Simulation summary

We ran r²SCAN on GaMn12Sc2Ge11 [P-6m2, hexagonal] and found that its shear modulus is 97 GPa and its E is 234 GPa.
When the (11-20) surface plane of Ti2Zr3Si3 [P63/mcm, hexagonal] is calculated with r²SCAN, the E_surf is 2.39 J m⁻².
When GaSiO3 [P1, triclinic] is calculated with r²SCAN, the density is 3.24 g cm⁻³, the formation energy ΔE_cp relative to the most competing phases is 52 meV/atom and the E_coh per atom is 5.67 eV per atom.
When HfOS [P213] is calculated with HSE06, the calculated energy gap is 4.01 eV.
When the (010) surface plane of PtC8S4F12 [P21/c, monoclinic] is calculated with r²SCAN+D4, the E_surf is 0.09 J m⁻².
When the (411) surface plane of Sn3NiY [Pbcm, orthorhombic] (treated as non-magnetic) is calculated with r²SCAN, the E_surf is 0.86 J m⁻².
We ran HSE06 on GaSr3N3 [P63/m, hexagonal] and found that its calculated energy gap is 1.42 eV.
We ran r²SCAN on DyCo3NiC [P6/mmm] (remark: 4f moments left out; the magnetic order is undecided) and found that its net magnetization is 0.33 μB/atom.
We ran r²SCAN on the (130) surface plane of HfPt2Si [Cmcm, orthorhombic] and found that its E_surf is 1.79 J m⁻².
When the (010) surface plane of Ga5MnV [Cmmm, orthorhombic] is calculated with r²SCAN, the work function Φ is 4.57 eV.
When Nb2BaNaO6 [P4/mmm, tetragonal] is calculated with r²SCAN, the shear modulus is 99 GPa and the E is 254 GPa.
When Nb4MnLi3O12 [P1, triclinic] is calculated with PBEsol+DMFT at 600 K, paramagnetic, the instantaneous on-site magnetic moment m_inst (DMFT) is 4.821 μB, the long-lived local magnetic moment (DMFT) is 4.80 μB and the paramagnetic DMFT band gap is 0.0 eV.
We ran HSEsol on BiSrO3 [P21/c, monoclinic] and found that its net magnetization is 0.00 μB/atom.
We ran r²SCAN on Rb7O3F [Cmcm, orthorhombic] and found that its net magnetization is 0.00 μB/atom.
When MoWV2 [F-43m, cubic] is calculated with r²SCAN, the density is 10.95 g cm⁻³, the formation energy ΔE_cp relative to the most competing phases is 18 meV/atom, the E_coh per atom is 5.83 eV per atom and the DOS at the Fermi level is 0.89 per eV per atom.
We ran r²SCAN on the (10-1) surface plane of Ta3Bi7O18 [P1, triclinic] and found that its E_surf is 0.66 J m⁻².
We ran r²SCAN on BeLiKF4 [P63, hexagonal] (element: Li) (remark: may include the filling of a band) and found that its E_bind (least tightly bound Li atom) is 7.63 eV and its extraction voltage of the most weakly bound Li atom is 7.63 V.
When manganese metagermanate ilmenite (start: HSE06) is calculated with spin-polarised G0W0 from HSE06 (with r²SCAN+U's spin-orbit coupling added), the G0W0(HSE06) quasiparticle gap including SOC is 4.72 eV, the conduction-band-edge exchange splitting ΔE_ex (G₀W₀/HSE06 + SOC) is 0.00 eV and the energy of the lowest unoccupied d state above the CBM (G0W0 on HSE06, with SOC) is 2.51 eV.
We ran BEEF-vdW against the same mixture relaxed again on ZnTi3C2 MAX phase (compare: mixture) and found that its reaction energy for formation from competing phases with the BEEF-vdW functional is 6 meV/atom.
When BaSiP2 [C2/c] is calculated with HSE06, the ΔE_f is -0.83 eV per atom.
We ran r²SCAN on Al2NbTi3 [P-3m1, trigonal] (remark: the magnetic order is undecided) and found that its net magnetization is 0.02 μB/atom.
We ran the RPA on a second structure type (on r²SCAN's orbitals) on cadmium germanium phosphide chalcopyrite and found that its RPA total energy of the α-NaFeO2-type polymorph relative to this structure is 310 meV/atom and its absolute RPA energy difference from the α-NaFeO2-type structure is 310 meV/atom.
When BiSn2Ba2 [Immm, orthorhombic] is calculated with r²SCAN, the V/N is 37.5 Å3/atom.
When SnVO4 [I41md] is calculated with HSE06, the calculated energy gap is 2.58 eV.
We ran r²SCAN on the (14-50) surface plane of lithium aluminum hexahydride [R-3, rhombohedral] and found that its E_surf is 0.49 J m⁻².
We ran r²SCAN+rVV10 on neodymium antimonide [Fm-3m, cubic] and found that its V/N is 32.3 Å3/atom. As measured, NdSb (Fm-3m) has a volume of 31.54 Å³/atom (diffraction).
When Al2Co3Ge2 [Immm, orthorhombic] is calculated with r²SCAN, the density is 6.97 g cm⁻³, the formation energy ΔE_cp relative to the most competing phases is 85 meV/atom, the E_coh per atom is 4.41 eV per atom and the DOS at the Fermi level is 0.36 per eV per atom.
When CsBrF4 [Immm] is calculated with r²SCAN+rVV10, the shear modulus is 8 GPa and the E is 20 GPa.
When lithium metasilicate [Cmc21, orthorhombic] is calculated with the RPA on the volume (on r²SCAN's orbitals), the V_0 (RPA) is 9.78 Å3/atom. As measured, it has a volume of 9.84 Å³/atom (diffraction).
We ran r²SCAN+U on NiAsO3 [R3] and found that its density is 5.83 g cm⁻³ and its formation energy ΔE_cp relative to the most competing phases is 238 meV/atom.
When SnGa2CaN4 [I-42m, tetragonal] is calculated with GW (G0W0 from HSE06), the calculated energy gap is 2.63 eV.
We ran revTPSS on 2H AlCu3 martensite and found that its V/N is 11.9 Å3/atom.